Simulation summary

1. Cd3 S3 Te1 Zn1 (space group Pm): DD-r2SCANH computed band gap 2.19 eV
2. Ga1 Hf1 Mg1 Zn1 (space group Pmmm): HSE06 hybrid DFT computed band gap 0.00 eV
3. Lu5C (space group R-3m), on the lattice of Sc5C: SG4 computed band gap 0.00 eV
4. Au1 Pd1 (space group Pmma), on the lattice of AuAg: HSE06 hybrid DFT computed band gap 0.00 eV
5. Pb5 S6 Sn1 (space group P-3m1), on the lattice of Pb5SnSe6: DD-r2SCANH computed band gap 1.07 eV
6. Nb1 Ru1 Ta1 V1 (space group P4mm), on the lattice of TaVMoRu: HSEsol computed band gap 0.00 eV
7. Li4SSe (space group P4/mmm): HSE06 hybrid DFT computed band gap 3.87 eV
8. K1 P1 S1 Se1 (space group Cc), on the lattice of KSeAsS: PBE0 computed band gap 3.10 eV
9. alpha-SnS (space group Pnma), at 1.5 GPa: PBE0-1/3 computed band gap 2.12 eV [experiment: SnS (Pnma) at ambient pressure: band gap = 1.06 eV (single crystal, XPS and inverse photoemission)]
10. Hf3N4 (space group R-3m): evGW0@r2SCAN computed band gap 1.69 eV [experiment: Hf3N4 (I-43d): band gap = 2.05 eV (soft X-ray absorption and emission spectroscopy)]
11. Mn1 Se4 Zn3 (space group P-42m): HSE06 hybrid DFT computed band gap 2.49 eV
12. ordered Ba0.5Sr0.5Te (space group P4/mmm), -2% uniaxial strain along [001]: M06 computed band gap 2.95 eV